Simulation summary

We ran PET-MAD-S 1.6 (machine-learned potential) on TaNbAsP (Cm) and found that its polycrystalline shear modulus in the Voigt-Reuss-Hill approximation is 99.44 GPa, its VRH-averaged elastic modulus E is 248.2 GPa, its highest Γ-point phonon frequency of the simulation cell is 374.0 cm⁻¹, its mixing energy relative to Nb2AsP and Ta2AsP in the Cm structure is 0.817 meV atom⁻¹, its Poisson's ratio (Hill) is 0.248 and its polycrystalline longitudinal sound velocity is 5.598 km/s.
When RuCuAl2 (Fm-3m) is calculated with MACE-MPA-0 (machine-learned potential), the polycrystalline shear modulus in the Voigt-Reuss-Hill approximation is 60.50 GPa, the VRH-averaged elastic modulus E is 163.8 GPa, the C11 is 224.5 GPa, the C12 is 167.7 GPa, the C44 is 99.79 GPa and the Poisson's ratio (Hill) is 0.354.
When CsCaHF2 (P4/mmm) is calculated with HISS, the polycrystalline shear modulus in the Voigt-Reuss-Hill approximation is 27.06 GPa, the VRH-averaged elastic modulus E is 66.60 GPa, the C11 is 102.5 GPa, the C12 is 26.22 GPa, the C13 is 17.74 GPa and the C33 is 58.48 GPa.
When InSe2 (C2/m) is calculated with rVV10, the polycrystalline shear modulus in the Voigt-Reuss-Hill approximation is 13.99 GPa, the VRH-averaged elastic modulus E is 36.93 GPa and the Poisson's ratio (Hill) is 0.320.
We ran MACE-MPA-0 (machine-learned potential) on ScMo2Al4 (I4/mmm) and found that its polycrystalline shear modulus in the Voigt-Reuss-Hill approximation is 64.75 GPa, its VRH-averaged elastic modulus E is 165.2 GPa, its C11 is 186.4 GPa, its C12 is 96.04 GPa, its C13 is 64.79 GPa and its C33 is 287.0 GPa.
Experimentally, SrTiO3 (Pm-3m) has a Young's modulus of 285 GPa. Experimentally, SrTiO3 (cubic perovskite, Pm-3m) has a shear modulus of 117 GPa. When SrTiO3 (R3m) is calculated with DFT-r2SCAN, the polycrystalline shear modulus in the Voigt-Reuss-Hill approximation is 75.37 GPa, the VRH-averaged elastic modulus E is 194.3 GPa, the C11 is 309.8 GPa, the C12 is 100.9 GPa, the C13 is 70.45 GPa and the C33 is 282.7 GPa.
When TaPtAl (F-43m) is calculated with DFT-PBEsol, the polycrystalline shear modulus in the Voigt-Reuss-Hill approximation is 84.02 GPa, the VRH-averaged elastic modulus E is 219.5 GPa, the C11 is 274.6 GPa, the C12 is 146.1 GPa, the C44 is 100.6 GPa and the Poisson's ratio (Hill) is 0.306.
We ran PET-MAD-S 1.6 (machine-learned potential) on Cs2NaScH6 (Fm-3m) and found that its polycrystalline shear modulus in the Voigt-Reuss-Hill approximation is 15.76 GPa, its VRH-averaged elastic modulus E is 37.44 GPa, its C11 is 34.35 GPa, its C12 is 12.82 GPa, its C44 is 20.34 GPa and its Poisson's ratio (Hill) is 0.188.
When Ir4RhAl5 (P4/mmm) is calculated with PET-OMat-S (machine-learned potential), the polycrystalline shear modulus in the Voigt-Reuss-Hill approximation is 102.3 GPa, the VRH-averaged elastic modulus E is 265.8 GPa, the C11 is 326.6 GPa, the C12 is 166.3 GPa, the C13 is 169.0 GPa and the C33 is 318.3 GPa.
When Sc4AgCu2Ga (R-3m) is calculated with PET-MAD-S 1.6 (machine-learned potential), the polycrystalline shear modulus in the Voigt-Reuss-Hill approximation is 42.06 GPa, the VRH-averaged elastic modulus E is 108.0 GPa, the C11 is 150.1 GPa, the C12 is 54.69 GPa, the C13 is 45.66 GPa and the C33 is 156.7 GPa.
We ran SevenNet-0 (machine-learned potential) on Fe3GaAl (R-3m) and found that its polycrystalline shear modulus in the Voigt-Reuss-Hill approximation is 41.86 GPa, its VRH-averaged elastic modulus E is 112.0 GPa, its C11 is 214.8 GPa, its C12 is 133.2 GPa, its C13 is 49.42 GPa and its C33 is 174.0 GPa.
When Ta3NbNi8Cu4 (Fmm2) is calculated with PET-OMat-S (machine-learned potential), the polycrystalline shear modulus in the Voigt-Reuss-Hill approximation is 71.32 GPa, the VRH-averaged elastic modulus E is 191.3 GPa, the highest Γ-point phonon frequency of the simulation cell is 263.2 cm⁻¹, the mixing energy relative to NbNi2Cu and TaNi2Cu in the Pmmn structure is 0.121 meV atom⁻¹, the Poisson's ratio (Hill) is 0.341 and the polycrystalline longitudinal sound velocity is 5.147 km/s.